Computed values

W4CuGa [I422] by MACE-MPA-0 (machine-learned potential) => bulk modulus 298 GPa
FrKI2 [R-3m], +3% biaxial strain in the (0001) plane by r2SCAN meta-GGA => strain normal to the (0001) plane -3.479 %
wurtzite-stannite Cu2CdSiS4 by HSE06 hybrid DFT => computed band gap 2.34 eV; vs experiment: band gap = 2.45 eV (orthorhombic)
In3B4P4As3 [R3m] by DFT (PBEsol) => density of states within about 0.4 eV of the Fermi level 0.285 states/eV per atom
LuNiSiN [P4/nmm] by DFT (PBEsol) => volume 12.8 Å³/atom
NiAgIn4 [P4/mmm] by DFT (PBEsol) => density of states within about 0.2 eV of the Fermi level 0.356 states/eV per atom
Ca3AuN [Pm-3m], +2.4% uniaxial strain along [001] by optB88-vdW => volume 22.3 Å³/atom; vs experiment: unstrained Ca3AuN (Pm-3m): volume = 22.42 Å³/atom (diffraction)
Cu3Au-type MnNi3, +2% uniaxial strain along [001], other dimensions held by HSE06 hybrid DFT (remark: without LO-TO splitting) => top optical phonon 281 cm-1
YInW2O8 [P-3m1] by DFT-LDA (remark: doubtful: it includes the strain energy of another functional's geometry) => energy of formation -2.54 eV/atom
Mo4N3 [I4/mmm] by HSE06 hybrid DFT => computed band gap 0.00 eV
Ga2BN2Sb [Cm] by r2SCAN meta-GGA => energy of formation -0.25 eV/atom
zincblende Si0.5Ge0.5, +1% biaxial strain in the (110) plane by SOGGA11-X => computed smallest direct gap 3.911 eV
Sr2CaSb2 [Cmc21] by r2SCAN meta-GGA => density 4.027 g/cm³, mean distance to the nearest neighbour 3.179 Å, lattice constant a 4.943 Å, lattice constant b 18.62 Å, lattice constant c 8.225 Å, mean distance from the Ca site to its 4 nearest neighbours 3.087 Å
Al5P2As2Sb [Imm2] by PET-OMAD-S (machine-learned potential) => lowest optical phonon at the zone centre (negative if imaginary) 60.05 cm⁻¹, mean lattice thermal conductivity at 300 K 23.79 W/(m K), mean lattice thermal conductivity at 300 K with a single isotope of each element 23.94 W/(m K)
Zn2STe [P3m1] by Stillinger-Weber (force field) => lowest optical phonon at the zone centre (negative if imaginary) 34.99 cm⁻¹
CdZn3W4O16 [P2], +2% biaxial strain in the (100) plane by DFT (PBEsol) => static permittivity 21.8